{"compound": "wurtzite AlP", "space_group": "P63mc", "method": "DFT-PBE", "calculated minimum direct energy gap [eV]": 2.408, "measured": "AlP (F-43m): smallest direct gap 3.6 eV (298 K)"}
{"compound": "VTi3O8", "space_group": "C222", "method": "PBEsol+U", "maximum local spin moment [Bohr magnetons]": 1.038}
{"compound": "PbBr2", "space_group": "Cmce", "system": "(001)-plane biaxial strain: +3%, cell clamped out of plane", "method": "DFT (LDA)", "calculated minimum direct energy gap [eV]": 2.421, "measured": "unstrained PbBr2 (Pnma): optical gap 3.97 eV (8 K, polarized reflectance)"}
{"compound": "C3Si7", "space_group": "I-4m2", "method": "DFT-PBEsol", "mean atomic volume [A^3/atom]": 14}